Simulation summary

At the PBEsol level, rhombohedral Cd4 Hg1 S5 (space group R3m) shows a formation energy of -0.55 eV/atom.

According to PBEsol, B19 TiAu (-3% (100) biaxial strain, out-of-plane dimension fixed) has a density of states within about 0.2 eV of the Fermi level of 0.952 states/eV per atom, a mean Fermi velocity of 3.310 10⁵ m/s, a spin polarisation near the Fermi level of 8.90 %, a largest spin moment on one atom of 0.310 μB, an energy relative to the unstrained cell of 36.90 meV/atom and a mean in-plane stress, positive in tension of -13.27 GPa. As measured, TiAu (Pmma) has an ordered moment of 0.15 μB (for Ti, at 2 K, by neutron diffraction, on a polycrystal).

At the PBEsol+DMFT level, TiPt2Ge3 (space group Pm) shows a largest lasting moment of a d shell in the paramagnet of 0.144 μB, a largest instantaneous moment of a d shell of 1.624 μB and a mass enhancement of the quasiparticles of 1.076.

At the PET-MAD-S 1.6 (machine-learned potential) level, monoclinic Cd2 O6 Sr1 W1 (space group C2/m) shows a volume of 13.8 Å³/atom.

According to r2SCAN, Pt4S3Se5 (space group P3m1) (remark: doubtful: it includes the strain energy of another functional's geometry) has a formation energy of -0.44 eV/atom.

According to PET-OMat-S (machine-learned potential), trigonal C2 Mn3 Sn2 V1 (space group P3m1) has a shear modulus (Hill average) of 59.96 GPa, a Young's modulus (Hill average) of 154.5 GPa, an elastic constant C11 of 219.7 GPa, an elastic constant C12 of 87.07 GPa, an elastic constant C13 of 70.83 GPa and an elastic constant C33 of 202.1 GPa.

According to HSE06, tetragonal Cs1 Mn1 Se2 (space group I-4m2) has a magnetic moment of 1.00 μB/atom.

At the r2SCAN level, tetragonal Mo1 Pd4 (space group I4/m) (+2% isotropic strain within the (001) plane) shows a volume of 15.0 Å³/atom.